DFT results

orthorhombic Cu2GeS3 (Imm2), under uniaxial strain of -0.75% in the [010] direction by HSE (remark: doubtful) -> calculated smallest direct gap 0.750 eV; vs measured: unstrained Cu2GeS3 (Cc): band gap = 1.65 eV (powder, 295 K, quantum-efficiency edge)
rhombohedral InAl4PAs4 (R3m), (0001) in-plane biaxial strain of +3%, no out-of-plane cell relaxation by GW (G₀W₀@r2SCAN) -> calculated smallest direct gap 1.691 eV
trigonal MgHg3S4 (P3m1), strained +4.5% in shear between [1-100] and [0001] by HSE -> calculated smallest direct gap 0.966 eV, energy relative to the unstrained cell 2.526 meV/atom, shear stress 0.717 GPa
RbKCa2Sb2 (P4mm) by DD-RSH-CAM -> calculated smallest direct gap 2.497 eV